{"formula": "Ni3InSnS2", "sg": "No. 166", "case": "+1.5% biaxial strain parallel to (0001), zero out-of-plane strain", "xc": "HISS", "calculated bandgap energy [eV]": 0.00}
{"formula": "LaNbB4", "sg": "No. 191", "xc": "GGA-PBEsol", "remark": "without LO-TO splitting", "ω_max(Γ) [cm⁻¹]": 765}
{"formula": "Hf2GaC", "sg": "R3m", "xc": "PET-OMat-S (machine-learned potential)", "average volume per atom [Å3/atom]": 16.5}
{"formula": "α-CsPbCl3", "case": "under biaxial strain of -1% in the (001) plane", "xc": "CHGNet 0.3.0 (machine-learned potential)", "average volume per atom [Å3/atom]": 37.3, "lab value": "unstrained CsPbCl3 (Pm-3m): volume 35.22 Å³/atom (diffraction)"}
{"formula": "Hf5Pd", "sg": "Cmmm", "case": "+1% uniaxial strain along [100], other dimensions held", "xc": "PET-OMAD-S (machine-learned potential)", "energy relative to the unstrained structure [meV/atom]": 1.101, "uniaxial tensile stress (negative in compression) [GPa]": 1.738}
{"formula": "ordered W0.75Mo0.25SeTe", "sg": "No. 6", "case": "under biaxial strain of -1.5% in the (001) plane", "xc": "r2SCAN+D3(BJ)", "average volume per atom [Å3/atom]": 23.6}
{"formula": "C4H6N2S2Sn", "sg": "Pmmn", "xc": "HSE06+D3", "distance from sulfur to the furthest atom in its first coordination sphere [Å]": 1.594}
{"formula": "Ti2Ni4ZnAl", "sg": "No. 164", "case": "in the Hf2Ni4ZnAl lattice", "xc": "GGA-PBEsol", "elastic stiffness c33 [GPa]": 173.2, "elastic stiffness c44 [GPa]": 31.41, "Hill-averaged Poisson ratio": 0.347, "longitudinal sound speed in the polycrystalline material [km/s]": 5.170, "polycrystalline shear wave velocity [km/s]": 2.502, "Debye temperature from elastic wave velocities [K]": 347.8}
{"formula": "Sn2H2Cl4", "sg": "No. 14", "case": "external pressure of 1.5 GPa", "xc": "LDA", "hole effective mass (harmonic mean over directions) [m_0]": 1.232}
{"formula": "ordered Hg0.2Zn0.8Se0.2Te0.8", "sg": "No. 8", "case": "external pressure of 3 GPa", "xc": "HSE06", "average volume per atom [Å3/atom]": 27.3}
{"formula": "Na3VTe4", "sg": "No. 217", "xc": "HSE06", "heat of formation [eV/atom]": -0.68}
{"formula": "Sr2Au6In", "sg": "No. 225", "case": "external pressure of 1 GPa", "xc": "GGA-PBEsol", "average volume per atom [Å3/atom]": 22.8}
{"formula": "SrBi2O4", "sg": "No. 12", "case": "external pressure of 2 GPa", "xc": "rev-vdW-DF2", "average volume per atom [Å3/atom]": 17.1}
{"formula": "2H-CuAlO2", "sg": "P63/mmc", "xc": "r2SCAN+D4", "remark": "doubtful", "hole effective mass (harmonic mean over directions) [m_0]": 4.882, "lab value": "CuAlO2 (delafossite 3R, R-3m): hole mass 0.9 m_e (single crystal, in the basal plane, 300 K, ARPES)"}
{"formula": "GdCoPb5", "sg": "No. 123", "case": "under biaxial strain of +1% in the (001) plane", "xc": "HISS", "magnetic moment [μB per atom]": 1.28}
{"formula": "Co3Pd2", "sg": "No. 123", "case": "in the Co3Ni2 lattice", "xc": "BEEF-vdW", "magnetic moment [μB per atom]": 1.15}
{"formula": "Sr2CuN2O8", "sg": "No. 12", "xc": "PBEsol0", "calculated bandgap energy [eV]": 3.91}
{"formula": "Pb2SnS3", "sg": "Immm", "case": "started as Immm", "xc": "SOGGA", "average volume per atom [Å3/atom]": 24.6}
{"formula": "PtNi2Ga", "sg": "No. 119", "xc": "MACE-MPA-0 (machine-learned potential)", "remark": "without LO-TO splitting", "ω_max(Γ) [cm⁻¹]": 219}
{"formula": "wurtz-stannite Ag2HgGeS4", "sg": "Pmn21", "xc": "HSE06", "calculated minimum direct energy gap [eV]": 1.369, "50th-percentile optical transition energy [eV]": 6.078}
{"formula": "α-SeO2", "case": "under +2.25% shear between [110] and [001]", "xc": "HSE06+D3(BJ)", "strong-absorption onset (α = 10 μm⁻¹) [eV]": 5.448, "power reflection coefficient at 589 nm [%]": 11.32, "index of refraction n for 589 nm light": 2.014, "extinction coefficient k at 589 nm": 0.000, "index of refraction n for 193 nm light": 2.765, "extinction coefficient k at 193 nm": 1.185, "lab value": "unstrained SeO2 (P42/mbc): refractive index 1.76 (at 589 nm)"}
{"formula": "C4H5NO4Te", "sg": "No. 2", "xc": "HSE06+D3(BJ)", "remark": "doubtful: it relaxed to a cell whose proportions differ from the given one's by over 8%", "calculated bandgap energy [eV]": 3.34}
{"formula": "TlPbGeO3F", "sg": "No. 187", "case": "external pressure of 5 GPa", "xc": "PET-OMAD-S (machine-learned potential)", "average volume per atom [Å3/atom]": 17.9}
{"formula": "ScHfNO2", "sg": "No. 24", "case": "under biaxial strain of +2% in the (001) plane", "xc": "r²SCAN", "average volume per atom [Å3/atom]": 12.5}